Calculated properties

Formula; Space group; System; Method; Result; experiment
Ti3PtPd2Ge3; Amm2; -; AM05; electronic density of states near the Fermi level (within about 0.2 eV) 0.525 states/eV per atom; -
B4 MgO; -; at p = 3 GPa; PBEsol+D3; hole effective mass (harmonic mean over directions) 0.843 m0; -
rhombohedral GaVSn2; R3m, #160; -; DFT-LDA; mean atomic volume 20.1 Å³ per atom; -
tetragonal TaNbS8; P422, #89; shear strain of +1.2% between the [100] and [001] directions; vdW-DF-cx; electronic density of states near the Fermi level (within about 0.2 eV) 0.255 states/eV per atom; -
rhombohedral Li2GeTeO6; R3, #146; -1.5% (11-20) biaxial strain; HSE06@PBE; theoretical bandgap energy 3.34 eV; unstrained Li2GeTeO6 (R3): band gap 4.65 eV (powder, diffuse reflectance)
NaCuCdTe2; P-4m2; -; GGA-PBEsol; "elastic constant C11 67.99 GPa; elastic constant C12 22.32 GPa; elastic constant C13 31.88 GPa; elastic constant C33 66.62 GPa; elastic constant C44 -1.07 GPa"; -
Hf2SSe3; -; freestanding sheet; PBE+SOC; conduction band minimum below the vacuum level 5.02 eV; -
antifluorite Li2Te; Fm-3m; -; PET-OMAD-S+D3(BJ) (machine-learned potential); bulk modulus B0 34 GPa; -